Computed values

Q: What does DFT (r2SCAN) give for rhodium ditelluride (Pa-3)?
A: The elastic shear modulus is 56 GPa and the modulus of elasticity in tension is 141 GPa.

Q: What does DFT (r2SCAN) give for FeCdO4 (P2/c)?
A: The ρ is 5.71 g/cc, the energy relative to competing phases is 176 meV/atom and the cohesive energy (E_coh) is 3.82 eV per atom.

Task: estimate the r2SCANh result for InGa3O6 (Cm).
Answer: computed smallest direct band-gap energy Eg,dir 3.47 eV, computed energy gap including spin-orbit interaction 3.24 eV, ρ 6.03 g/cc and energy relative to competing phases 99 meV/atom
As measured, (In0.25Ga0.75)2O3 (alloy) has a band gap of 4.55 eV (film). As measured, In0.5Ga1.5O3 (alloy, monoclinic beta-Ga2O3 type (dominant), C2/m) has a band gap of 4.55 eV (film).

Q: What does DFT (r2SCAN) give for Sc2GeO5 (P21/c)?
A: The ρ is 4.39 g/cc, the energy relative to competing phases is 44 meV/atom and the cohesive energy (E_coh) is 6.34 eV per atom.

Task: estimate the r2SCAN, with independent particles result for AlV2N (P63/mmc).
Answer: film k at 193 nm 2.54, n (film, λ = 193 nm) 1.75 and layer thickness d (OD = 3, λ = 193 nm) 42 nm

Task: estimate the hybrid DFT (HSE06) result for Cu2AgSbSe4 (I-42m).
Answer: computed smallest direct band-gap energy Eg,dir 0.28 eV

Task: estimate the DFT (r2SCAN) result for RhNbSb (Pnma).
Answer: ρ 9.87 g/cc, energy relative to competing phases 221 meV/atom, cohesive energy (E_coh) 5.19 eV per atom and N(EF) 0.30 per eV per atom

Q: What does rev-vdW-DF2 give for HgTeSe2 (P42/mmc)?
A: The ρ is 6.32 g/cc, the energy relative to competing phases is 94 meV/atom and the N(EF) is 0.19 per eV per atom.

Task: estimate the r2SCAN+U result for NH6CuSe2O6Cl (Pnma).
Answer: computed energy gap 2.4 eV

Task: estimate the Boltzmann equation in r2SCAN, with Se's mass set to 127.6 result for Ca3SnSe4 (R-3m) (temperature: 300, mass of: Se, mass: 127.6).
Answer: wave-like tunneling fraction of the lattice thermal conductivity at 300 K from the Boltzmann transport equation in r2SCAN with the mass of one element altered 16.32 %, four-phonon scattering fraction for heat-carrying modes at 300 K from the Boltzmann transport equation with r2SCAN and an altered atomic mass for one element 14.5 %, mean free path above which phonons carry half of the heat at 300 K (Boltzmann transport equation, r²SCAN, altered mass for one element) 19.5 nm, BTE-calculated LTC along the a axis at 300 K using r2SCAN with one element assigned a different mass 1.57 W/(m·K), κL along b at 300 K (r2SCAN, phonon BTE, modified mass for one element) 1.57 W/(m·K) and phonon thermal conductivity in the c direction at 300 K from the BTE with r2SCAN force constants and one element assigned a different mass 1.38 W/(m·K)

Task: estimate the DFT (r2SCAN) result for AlNi15Fe4 (P4/mmm).
Answer: formation energy per atom -0.2 eV per atom

Task: estimate the hybrid DFT (HSE06) result for Ga2Sr3N4 (Pnna).
Answer: computed smallest direct band-gap energy Eg,dir 2.76 eV